Computed values

BaMgCu2 (R-3m) was studied in SevenNet-l3i5 (machine-learned potential), where its Hill shear modulus equals 13.73 GPa, its Young's modulus (Voigt–Reuss–Hill average) equals 37.17 GPa, its elastic constant C11 equals 75.02 GPa, its elastic constant C12 equals 45.66 GPa, its elastic constant C13 equals 23.18 GPa and its elastic constant C33 equals 58.18 GPa. InGa5BAs7 (R3m) was studied in PET-OMAD-S (machine-learned potential), where its Hill shear modulus equals 35.34 GPa, its Young's modulus (Voigt–Reuss–Hill average) equals 90.20 GPa, its elastic constant C11 equals 116.4 GPa, its elastic constant C12 equals 43.88 GPa, its elastic constant C13 equals 35.26 GPa and its elastic constant C33 equals 144.8 GPa. TaCoNiSi3 (R3m) was studied in MACE-MPA-0 (machine-learned potential), where its Hill shear modulus equals 55.44 GPa, its Young's modulus (Voigt–Reuss–Hill average) equals 150.6 GPa, its elastic constant C11 equals 240.8 GPa, its elastic constant C12 equals 125.3 GPa, its elastic constant C13 equals 148.0 GPa and its elastic constant C33 equals 277.1 GPa. Sr4PSbICl (P2/m) was studied in r2SCAN meta-GGA, where its Hill shear modulus equals 15.18 GPa, its Young's modulus (Voigt–Reuss–Hill average) equals 38.44 GPa, its polycrystalline Poisson's ratio ν (Hill average) equals 0.266, its polycrystalline longitudinal sound velocity equals 3.514 km s⁻¹, its transverse acoustic velocity v_T in polycrystalline form equals 1.983 km s⁻¹ and its Debye temperature derived from elastic moduli equals 199.2 K. Within PET-MAD-S 1.6 (machine-learned potential), Ag5Se4 (I4/m) is found to have a Hill shear modulus of 8.33 GPa, a Young's modulus (Voigt–Reuss–Hill average) of 23.62 GPa, an elastic constant C11 of 63.04 GPa, an elastic constant C12 of 37.13 GPa, an elastic constant C13 of 38.29 GPa and an elastic constant C33 of 73.56 GPa. Within HSE06 hybrid DFT, Y2Si2O7 (P43212) is found to have a Hill shear modulus of 72.37 GPa, a Young's modulus (Voigt–Reuss–Hill average) of 188.1 GPa, an elastic constant C11 of 295.3 GPa, an elastic constant C12 of 101.0 GPa, an elastic constant C13 of 76.60 GPa and an elastic constant C33 of 309.4 GPa. When Y2Si2O7 (C2/m) is measured, the shear modulus is 65 GPa and the Young's modulus is 170 GPa. Mo3CrC4 (Imm2) was studied in MACE-MPA-0 (machine-learned potential), where its Hill shear modulus equals 141.9 GPa, its Young's modulus (Voigt–Reuss–Hill average) equals 373.7 GPa, its polycrystalline Poisson's ratio ν (Hill average) equals 0.317, its polycrystalline longitudinal sound velocity equals 8.058 km s⁻¹, its transverse acoustic velocity v_T in polycrystalline form equals 4.175 km s⁻¹ and its Debye temperature derived from elastic moduli equals 648.2 K. Within HSE06 hybrid DFT, ordered Ba0.5Sr0.5Ca2PSb (I4mm) is found to have a Hill shear modulus of 11.83 GPa, a Young's modulus (Voigt–Reuss–Hill average) of 31.01 GPa, an E_mix (ref. BaCa2PSb and SrCa2PSb, both P4mm) of 4.837 meV per atom, a polycrystalline Poisson's ratio ν (Hill average) of 0.311, a polycrystalline longitudinal sound velocity of 3.720 km s⁻¹ and a transverse acoustic velocity v_T in polycrystalline form of 1.949 km s⁻¹. Al2Ga3Sb3Se3 (Pmm2) was studied in PET-OMat-S (machine-learned potential), where its Hill shear modulus equals 19.16 GPa, its Young's modulus (Voigt–Reuss–Hill average) equals 47.75 GPa, its Γ-point frequency of the computational cell's topmost phonon branch equals 336.0 cm^-1, its E_mix (ref. Al5Sb3Se3 and Ga5Sb3Se3, both Pmm2) equals 17.25 meV per atom, its polycrystalline Poisson's ratio ν (Hill average) equals 0.246 and its polycrystalline longitudinal sound velocity equals 3.581 km s⁻¹. LaZrNi2Ge2 (P-3m1) was studied in PET-OMat-S (machine-learned potential), where its Hill shear modulus equals 51.89 GPa, its Young's modulus (Voigt–Reuss–Hill average) equals 133.2 GPa, its elastic constant C11 equals 193.1 GPa, its elastic constant C12 equals 69.72 GPa, its elastic constant C13 equals 66.02 GPa and its elastic constant C33 equals 143.5 GPa. Within r2SCAN meta-GGA, spinel Sn3N4 is found to have a Hill shear modulus of 107.3 GPa, a Young's modulus (Voigt–Reuss–Hill average) of 270.3 GPa, an elastic constant C11 of 282.6 GPa, an elastic constant C12 of 139.4 GPa, an elastic constant C44 of 140.8 GPa and a polycrystalline Poisson's ratio ν (Hill average) of 0.259. In the lab, Sn3N4 (Fd-3m) shows a shear modulus of 64 GPa (γ, spinel, nanoindentation). Within PET-OMat-S (machine-learned potential), ordered Mg2RuAl0.25In0.75 (Imm2) is found to have a Hill shear modulus of 28.28 GPa, a Young's modulus (Voigt–Reuss–Hill average) of 75.72 GPa, a Γ-point frequency of the computational cell's topmost phonon branch of 312.4 cm^-1, an E_mix (ref. Mg2RuIn and Mg2RuAl, both P63/mmc) of 6.236 meV per atom, a polycrystalline Poisson's ratio ν (Hill average) of 0.339 and a polycrystalline longitudinal sound velocity of 4.706 km s⁻¹. Within SevenNet-0 (machine-learned potential), Y2ScAg (P4/mmm) is found to have a Hill shear modulus of 13.48 GPa, a Young's modulus (Voigt–Reuss–Hill average) of 37.61 GPa, an elastic constant C11 of 77.38 GPa, an elastic constant C12 of 50.04 GPa, an elastic constant C13 of 52.82 GPa and an elastic constant C33 of 71.74 GPa. HgZnCdSSe2 (P1) was studied in r2SCAN meta-GGA, where its Hill shear modulus equals 19.12 GPa, its Young's modulus (Voigt–Reuss–Hill average) equals 51.68 GPa, its E_mix (ref. HgZn2SSe2 and HgCd2SSe2, both Cm) equals 0.706 meV per atom, its polycrystalline Poisson's ratio ν (Hill average) equals 0.352, its polycrystalline longitudinal sound velocity equals 3.694 km s⁻¹ and its transverse acoustic velocity v_T in polycrystalline form equals 1.767 km s⁻¹. Within SevenNet-0 (machine-learned potential), YSc2PtGa3Ge2 (Amm2) is found to have a Hill shear modulus of 19.38 GPa, a Young's modulus (Voigt–Reuss–Hill average) of 53.95 GPa, a polycrystalline Poisson's ratio ν (Hill average) of 0.392, a polycrystalline longitudinal sound velocity of 3.889 km s⁻¹, a transverse acoustic velocity v_T in polycrystalline form of 1.640 km s⁻¹ and a Debye temperature derived from elastic moduli of 208.2 K. Within SevenNet-l3i5 (machine-learned potential), Co5BSi2 (I4/mcm) (remark: doubtful: the cell is unstable against strain in DFT) is found to have a Hill shear modulus of 84.60 GPa, a Young's modulus (Voigt–Reuss–Hill average) of 225.9 GPa, an elastic constant C11 of 372.6 GPa, an elastic constant C12 of 159.4 GPa, an elastic constant C13 of 149.9 GPa and an elastic constant C33 of 388.7 GPa. ordered Zn0.5Cd0.5S0.75Se0.25 (Pmm2) was studied in PET-OMat-S (machine-learned potential), where its Hill shear modulus equals 23.34 GPa, its Young's modulus (Voigt–Reuss–Hill average) equals 61.56 GPa, its polycrystalline Poisson's ratio ν (Hill average) equals 0.319, its polycrystalline longitudinal sound velocity equals 4.363 km s⁻¹, its transverse acoustic velocity v_T in polycrystalline form equals 2.249 km s⁻¹ and its Debye temperature derived from elastic moduli equals 260.4 K. ZnTa2N4 (Fd-3m) was studied in MACE-MPA-0 (machine-learned potential), where its Hill shear modulus equals 94.12 GPa, its Young's modulus (Voigt–Reuss–Hill average) equals 241.3 GPa, its elastic constant C11 equals 269.5 GPa, its elastic constant C12 equals 141.7 GPa, its elastic constant C44 equals 122.1 GPa and its polycrystalline Poisson's ratio ν (Hill average) equals 0.282. GeSeTe (I212121) was studied in PET-MAD-S 1.6 (machine-learned potential), where its Hill shear modulus equals 11.54 GPa, its Young's modulus (Voigt–Reuss–Hill average) equals 28.66 GPa, its polycrystalline Poisson's ratio ν (Hill average) equals 0.241, its polycrystalline longitudinal sound velocity equals 2.632 km s⁻¹, its transverse acoustic velocity v_T in polycrystalline form equals 1.537 km s⁻¹ and its Debye temperature derived from elastic moduli equals 160.5 K. ordered Mg0.25Cd0.25Zn0.5Te (Pm) was studied in DFT (PBEsol), where its Hill shear modulus equals 16.50 GPa, its Young's modulus (Voigt–Reuss–Hill average) equals 43.88 GPa and its polycrystalline Poisson's ratio ν (Hill average) equals 0.330. Within MACE-MPA-0 (machine-learned potential), AcScTeO6 (P312) is found to have a Hill shear modulus of 52.13 GPa, a Young's modulus (Voigt–Reuss–Hill average) of 136.2 GPa, an elastic constant C11 of 214.9 GPa, an elastic constant C12 of 99.29 GPa, an elastic constant C13 of 73.79 GPa and an elastic constant C33 of 154.7 GPa. Within PET-OMat-S (machine-learned potential), PtPd4Ni4 (I4/mmm) is found to have a Hill shear modulus of 62.99 GPa, a Young's modulus (Voigt–Reuss–Hill average) of 169.4 GPa, an elastic constant C11 of 278.1 GPa, an elastic constant C12 of 116.6 GPa, an elastic constant C13 of 158.3 GPa and an elastic constant C33 of 216.6 GPa. Within PET-OMat-S (machine-learned potential), RuCo4Al5 (P4/mmm) is found to have a Hill shear modulus of 105.0 GPa, a Young's modulus (Voigt–Reuss–Hill average) of 263.2 GPa, an elastic constant C11 of 269.5 GPa, an elastic constant C12 of 130.2 GPa, an elastic constant C13 of 126.7 GPa and an elastic constant C33 of 296.5 GPa. RbScPo2 (R-3m) was studied in LC-ωPBE, where its Hill shear modulus equals 19.09 GPa, its Young's modulus (Voigt–Reuss–Hill average) equals 47.69 GPa, its polycrystalline Poisson's ratio ν (Hill average) equals 0.249, its polycrystalline longitudinal sound velocity equals 2.995 km s⁻¹, its transverse acoustic velocity v_T in polycrystalline form equals 1.731 km s⁻¹ and its Debye temperature derived from elastic moduli equals 173.7 K.